First-principles data

compound	space group	case	method	remark	result	expt.
methylated amorphous SiO₂ with 2.8 Si-CH₃/nm² and 1.4 OH/nm² (model of SiOCH)	-	reaction O-H* + Ru(tmm)(CO)3 → O-Ru(CO)3(tmm·H)* (Ru(tmm)(CO)3 = tricarbonyl(trimethylenemethane)ruthenium) at a full inhibitor layer of butyl(dimethylamino)dimethylsilane (bound by SiMe2(nBu)(NMe2) + H* → SiC6H15* + C2H7N; 0.7 per nm²), 1.45 nm² cell, gas at 10 Pa	transition-state theory on rev-vdW-DF2//r²SCAN+rVV10	not checked against measurements; a higher saddle may lie on the way; an unconfirmed saddle; one patch of a glass that a learned potential made; the product can fall back, so it assumes a further step that takes 1 s; the slab may have a lower form; with estimated vibrations	lg(r_net / s⁻¹) per site, competing pathways excluded, T = 150 °C -17.7; lg(r_net / s⁻¹) per site, competing pathways excluded, T = 250 °C -16.9; lg(r_net / s⁻¹) per site, competing pathways excluded, T = 350 °C -16.4	-
gaseous Ru(O)H	-	name: hydridooxoruthenium	binary-encounter-Bethe (BEB) theory on Hartree-Fock orbitals with an ωB97M-V threshold	not checked against measurements; Hartree-Fock's electronic state may differ from DFT's	total electron ionization cross section at 70 eV 6.55 Å²; total electron ionization cross section at 100 eV 6.54 Å²; total electron ionization cross section at 200 eV 5.48 Å²; total electron ionization cross section at 500 eV 3.39 Å²; total electron ionization cross section at 1000 eV 2.10 Å²	-
Cl–Ba pair (neutral atoms, isolated)	-	lowest electronic state found, relative to the separate atoms	scalar-relativistic LDA	not checked against measurements	E_int at R = 0.25 Å 9722.0 eV; E_int at R = 0.3 Å 6391.0 eV; E_int at R = 0.35 Å 4301.0 eV; E_int at R = 0.4 Å 3014.7 eV; E_int at R = 0.45 Å 2192.0 eV; E_int at R = 0.5 Å 1641.2 eV	-
MoNiP2	P63/mmc	r2SCAN structure	r²SCAN + SOC	-	v_F (Fermi-surface average) 4.86 ×10⁵ m/s	-
Ge	Fd3̄m, #227	in shear on (110) along [001], other stresses relaxed	r2SCAN	-	separation of the neighboring germanium atoms pulled apart most when sheared to 0% strain 2.460 angstrom; separation of the neighboring germanium atoms pulled apart most when sheared to 1.4% strain 2.468 angstrom; separation of the neighboring germanium atoms pulled apart most when sheared to 3.5% strain 2.482 angstrom; separation of the neighboring germanium atoms pulled apart most when sheared to 7% strain 2.507 angstrom; separation of the neighboring germanium atoms pulled apart most when sheared to 10.5% strain 2.534 angstrom; separation of the neighboring germanium atoms pulled apart most when sheared to 14% strain 2.563 angstrom	-
CH₃CH(CH₂)OH_ads on rhodium (111)	-	-	rev-vdW-DF2	-	net adsorbate charge (Bader partitioning of the electron density) -0.08 e; work-function difference between the surface with and without the adsorbate, one adsorbate per 1.01 nm² -0.89 eV; ω_max of the adsorbate (harmonic) 3531 1/cm	-
inverse perovskite Ti₃AlN	-	r2SCAN structure	r2SCAN	the lattice has imaginary phonons at 295 K in one or more functionals	ρ₀λ product (constant mean free path approximation) 20.7 ×10⁻¹⁶ Ω m²	-
rhombohedral Sb₂Te₃	-	Mo interstitial (Moᵢ), with the pure elements as reservoirs	rev-vdW-DF2 with HSE06 band edges	an unsure finite-size correction; a lower state may be missing; not checked against measurements	defect formation energy with E_F halfway between the VBM and CBM 1.96 eV; most stable charge state with the Fermi level at midgap 0.00 e	-
aqueous-phase conversion of [Pt(OH)₅(H₂O)]⁻ to [Pt(OH)₆]²⁻ with release of H⁺	-	-	r²SCAN-D4/SMD//B3LYP-D4 with no outer waters and a literature proton hydration energy	the same calculation in ωB97M-V/SMD missed its lab check; the method's mean absolute error on like measurements is 4.0 log units	acid dissociation exponent at 25 °C 8.9	-
Al on Hf's site in a stack of amorphous HfO2 and amorphous SiO2 between TiN(001) electrodes with 1.7 more O per nm²	-	2.4 Å from the electrode's outer plane at interface 1 (with the amorphous HfO2), at a site bonded to 1 N + 6 O, 8.6×10¹³ per cm²	r2SCAN	one site in one model; only its sign was checked against measurements	electron injection barrier shift (positive = EWF increase) 0.21 eV	-
initially bare wurtzite ZnO(10-10), after adsorbing 8.9 HCl per nm²	-	removal of one surface atom as H2O(g), 1.34 nm² cell	RPBE//r²SCAN+rVV10	not checked against measurements; a rebuilt layer, which a real surface needn't reach; an upper bound	removal energy of the most easily removed site found, with surface species providing any ligands 0.84 eV	-
amorphous 2:1:1 indium-gallium-zinc oxide	-	In atom (bonded to 5 O; 3.59 Å from the defect) at an O vacancy holding one H (charge +1; as H on metal; the missing O was bonded to 4 In; nearest metals In at 2.0 Å, In at 2.3 Å, In at 2.5 Å, In at 2.7 Å and In at 3.6 Å)	r2SCAN	not checked against measurements; a learned potential made the glass; without the cell's charged background, about 0.2 eV higher per unit of positive charge; with the core hole its sign may differ	initial-state In 1s binding energy relative to the average for indium in the defect-free film 0.01 eV; initial-state chemical shift of the In 1s XPS binding energy from the same atom's defect-free value 0.00 eV	-
conversion of adsorbed CH₃C(O)N and adsorbed oxygen into adsorbed CH₂C(O)N and adsorbed OH on Cu(111)	-	-	RPBE//rev-vdW-DF2	-	ΔE‡ from the separately adsorbed reactants 1.30 eV	-
gas-phase DI channel e⁻ + NF₂Cl → 2e⁻ + NF₂⁺ + Cl	-	-	ωB97M-V//ωB97X-D3(BJ)	not checked against measurements	minimum energy thermochemically required for the reaction at 0 K 13.03 eV	-
Ba–La pair (neutral atoms, isolated)	-	lowest electronic state found, relative to the separate atoms	scalar-relativistic Hartree-Fock	not checked against measurements	E_int at R = 0.8 Å 819.2 eV; E_int at R = 0.9 Å 530.8 eV; E_int at R = 1 Å 359.3 eV; E_int at R = 1.1 Å 252.5 eV; E_int at R = 1.2 Å 181.8 eV; E_int at R = 1.3 Å 132.6 eV	-
ScCl3	R-3	-	rev-vdW-DF2	has imaginary modes	volume 25.9 Å³/atom	volume 26.11 Å³/atom (293 K, diffraction)
gas-phase dissociative electron attachment e⁻ + AlH(NEt2) → AlH + NEt2⁻	-	-	B2GP-PLYP-D3(BJ)//ωB97X-D3(BJ)	not checked against measurements	minimum energy thermochemically required for the reaction at 0 K 1.83 eV	-
elementary step SiF(ads) + H(ads) → HF(ads) + Si(ads) on W(110)	-	-	RPBE//rev-vdW-DF2	a lower path, on which other bonds change too, may exist	ΔE‡ from the separately adsorbed reactants 2.63 eV	-
bare C54 TiSi₂(001) surface	-	HfCl4 adsorbed on a full inhibitor layer of acetylacetone (enol) (bound by Hacac → C5H7O2* + H*; 2.6 per nm²), less one molecule per cell,, 1.57 nm² cell	r²SCAN+rVV10	the slab has a lower form	shortest chlorine–titanium distance, from the molecule to the surface 2.45 angstrom; shortest hafnium–silicon distance, from the molecule to the surface 2.77 angstrom; precursor Hf height above the top non-hydrogen atom of the undisturbed layer -1.5 angstrom; net Bader charge on the adsorbed molecule -0.60 e	-
beta-SiC	-	Mg interstitial (Mgᵢ)	HSE06	a further charge may be stable; a lower state may be missing; this method missed its lab check	most positive thermodynamically stable charge state 2 e; minimum stable charge state 0.00 e	-
N on O's site in a stack of monoclinic HfO2(010) between TiN(001) electrodes with 3.7 more O per nm²	-	2.1 Å from the electrode's outer plane at interface 1, at a site bonded to 2 Hf + 1 Ti, 9.4×10¹³ per cm²	r2SCAN	one site in one model; not checked against measurements	defect formation energy at the electrode Fermi level, referenced to N₂ and O₂ molecules 3.37 eV	-
La adatom on the Si-terminated (112) surface of ThSi₂-type LaSi₂	-	ideal cut, lowest-energy termination	RPBE + transition-state theory with r²SCAN vibrations	the same calculation in r2SCAN missed its lab check on pure metals' adatoms; uses lower magnetic states in which it wasn't relaxed; this ideal face wouldn't be stable in equilibrium	log10 D_defect (cm²/s) at 300 °C, ⊥ [1̄10] -11.1; lg(δD) for surface mass transport, δD in cm³/s, T = 100 °C, across [1̄10], stoichiometric crystal -61.5; lg(δD) for surface mass transport, δD in cm³/s, T = 300 °C, across [1̄10], stoichiometric crystal -43.1; lg(δD) for surface mass transport, δD in cm³/s, T = 400 °C, across [1̄10], stoichiometric crystal -38.0	-
CsHg2	Imma	r2SCAN structure, axes a < b < c	HSE06 + Boltzmann transport with a constant relaxation time	the same calculation in r2SCAN missed its lab check on Hall coefficients for a constant mean free path; a component's sign depends on the scattering that is assumed	normal Hall coefficient at 295 K (low field along a, negative for n-type conduction) -7.48 ×10⁻¹⁰ m³/C; initial slope dρ_H/dB of the ordinary Hall resistivity for B ∥ b at 295 K (negative if electron-like) -7.83 ×10⁻¹⁰ m³/C; normal Hall coefficient at 295 K in a weak magnetic field parallel to c (negative for n-type conduction) -2.93 ×10⁻¹⁰ m³/C; orientation-averaged normal Hall coefficient at 295 K (low field, negative for n-type conduction) -6.08 ×10⁻¹⁰ m³/C	-
Mo(CH3C(O)CC(CH3)O)(acac)2 adsorbed on Mo(110)	-	acac: acetylacetonate	rev-vdW-DF2	some starts fell apart, so it may be short-lived	longest carbon-oxygen bond length in the adsorbate 1.44 angstrom; r(C–H) within the adsorbate 1.15 angstrom; r(Mo–C) within the adsorbate 2.30 angstrom	-
1T-PtSe₂ (monolayer, free-standing), defect: Ti adatom	-	-	r²SCAN+rVV10	-	stable charge state at midgap Fermi level 0.00 e	-
[HfF₃(OH)(H₂O)₂] = [HfF₃(OH)₂(H₂O)]⁻ + H⁺ in aqueous solution	-	-	r²SCAN-D4/SMD//B3LYP-D4 with no outer waters and a literature proton hydration energy	the same calculation in ωB97M-V/SMD missed its lab check; the method's mean absolute error on like measurements is 4.0 log units	acid dissociation exponent at 25 °C 5.6	-
one Cr atom on suspended single-layer 1H-MoS₂ with two vertically aligned S vacancies, one per face	-	-	rev-vdW-DF2 on r²SCAN+rVV10 geometries	the same calculation in r2SCAN+rVV10 missed its lab check	E_ads at the most favorable site, referenced to the isolated atom, positive for binding 2.66 eV; energy change from an adatom on the pristine sheet to the most stable site -1.28 eV	-
InGaZnO₄ in a low-density amorphous state at 4.75 g/cm³	-	Ga atom (bonded to 4 O at 1.77 to 1.89 Å), defect-free, quenched sample 3	r2SCAN	such values missed their lab check; a learned potential made the glass	⁷¹Ga C_Q -22.3 MHz; electric field gradient asymmetry parameter 0.60	-
P21/c monoclinic phase of Hf₀.₅Zr₀.₅O₂ with Dy dopants at 12.5% of cation sites and charge-neutralizing O vacancies at 3.12% of sites	-	stress-free, one quasi-random Hf14Zr14Dy4O62 cell	r2SCAN	not checked against measurements	pseudocubic lattice parameter, shortest axis 5.180 angstrom; intermediate pseudocubic lattice parameter 5.228 angstrom; longest edge of the pseudocubic cell 5.338 angstrom	-
pristine GaAs (110) facet	-	N atom (bonded to 2 C and Si, and to Ga of the surface) of intact adsorbed SiMe3(NMe2), coverage 0.74 per nm²	r²SCAN on r²SCAN+rVV10 geometries	-	ground-state partial charge on N from Bader analysis -1.48 e; Bader charge of N with the core hole (hole charge included) -1.31 e; adsorbate's uptake of Bader electrons in response to core ionisation (overstates the charge transfer) 0.24	-
bare (100) face of Si with tilted dimers in p(2×2) periodicity	-	one impact of a neutral 25 eV Ar atom, incident along the normal, aimed at a point 0.1 Å from the highest Si atom, on a line that passes 0.10 Å from Si at the top and 1.82 Å from Si 1.4 Å below the top, slab at 0 K	r²SCAN molecular dynamics	not checked against measurements; one trajectory, not a mean	number of the slab's bonds left broken (between the atoms that remain, after relaxing) 4; number of new bonds in the slab (between the atoms that remain, after relaxing) 8	-
one sodium atom on an unsupported, defect-free monolayer of 1T-ZrS₂	-	-	HSE06+rVV10 on r²SCAN+rVV10 geometries	the same calculation in r2SCAN+rVV10 missed its lab check; may not be converged	saddle-point energy for permeation relative to the free atom 2.39 eV	-